DFT results

Crystal; Space group; Case; Method; V/N [Å^3/atom]; measured
Ru2W3Si10; No. 12; -; GGA-PBEsol; 13.2; -
SnIn3Au2; No. 160; -; PET-OMAD-S (machine-learned potential); 23.6; -
In3GaSe4; P3m1; -; DFT-LDA; 27.2; -
cubic BaFeO3; Pm-3m; +0.5% biaxial strain in the (001) plane; GGA-PBE; 12.5; unstrained BaFeO3 (R3m): volume = 13.08 Å³/atom (293 K, diffraction)
Al3Co14Eu2; No. 166; -; PBE+U; 13.4; -
CdHgSe2; No. 156; -; PET-OMat-S (machine-learned potential); 30.4; -
GaInScN3; No. 156; -1.6% isotropic strain within the (10-10) plane; PET-OMAD-S (machine-learned potential); 10.8; -
Sn4CsAs3; No. 123; -; DFT-LDA; 30.3; -